Calculated properties

We ran SevenNet-l3i5 (machine-learned potential) on PdCoFe$_2$ in P4/mmm (-1.2% uniaxial strain along [001]) (remark: doubtful: it relaxed to a cell whose proportions differ from the given one's by over 8%) and found that its volume is 12.7 Å³ per atom.

As measured, BP (zinc blende, F-43m) has a highest zone-centre phonon of 794 cm⁻¹ (300 K, Raman scattering). We ran GGA-PBE on wurtzite boron phosphide in P6$_3$mc (remark: without LO-TO splitting) and found that its top optical phonon is 796 cm⁻¹.

We ran GGA-PBEsol on NbHf$_3$O$_8$ in Pmm2 and found that its volume is 10.8 Å³ per atom.

Measurements on CdS (P63mc) find a band gap of 2.4 eV (greenockite). We ran GGA-PBE on wurtzite CdS in P63mc and found that its calculated band gap is 1.07 eV.

We ran SevenNet-0 (machine-learned potential) on CaH4As2O8 in P-1 and found that its energy of formation is -1.49 eV per atom.

When zinc-blende ZnS in F-43m is calculated with PBE+D3(BJ), the energy relative to the P3m1 structure is -1.12 meV/atom.

When HgSO4 in F-43m is calculated with r²SCAN+rVV10 (remark: doubtful), the hole mass (harmonic mean over directions) is 5.936 m_e.

When CoCu2Al6 in P-3m1 is calculated with rVV10 (remark: doubtful: it includes the strain energy of another functional's geometry), the energy of formation is -0.22 eV per atom.

We ran GGA-PBEsol on Si$_3$P$_4$ in P31c and found that its lowest optical phonon at the zone centre (negative if imaginary) is 77.57 cm⁻¹.

We ran GGA-PBE on Ni$_4$PdCo$_2$ in R-3m (+2.4% biaxial strain in the (0001) plane) and found that its lattice constant a is 2.615 Å, its lattice constant c is 42.70 Å, its density is 9.039 g/cm³, its mean distance to the nearest neighbour is 2.489 Å, its shortest distance from Co to its first shell of neighbours is 2.460 Å and its longest distance from Co to its first shell of neighbours is 2.665 Å.

We ran GGA-PBE on In3V3N8 in Pm (+1.2% biaxial strain in the (001) plane) and found that its longest distance from N to its first shell of neighbours is 2.296 Å and its strain normal to the (001) plane is -1.467 %.

When In$_3$NP$_2$ in P3m1 is calculated with rSCAN, the calculated band gap is 0.00 eV.

When Mn$_4$ZnO$_8$ in R-3m is calculated with GGA-PBEsol, the volume is 10.5 Å³ per atom.

When ZrHf$_2$GeSi$_2$N$_8$ in C2 (+2% uniaxial strain along [010], other dimensions held) is calculated with GGA-PBEsol (remark: doubtful: the differences between the cells may be largely numerical noise or rounding), the mean electron mass is 0.69 electron masses.

We ran GGA-PBE on a 2D slab of tungsten disulphide (+3.2% uniaxial strain in its plane, at right angles to a shortest lattice vector, other dimensions held) (remark: without LO-TO splitting) and found that its top optical phonon is 418 cm⁻¹.

We ran GGA-PBE on PtMoS$_4$ in P-3m1 and found that its density of states within about 0.4 eV of the Fermi level is 0.349 states/eV per atom.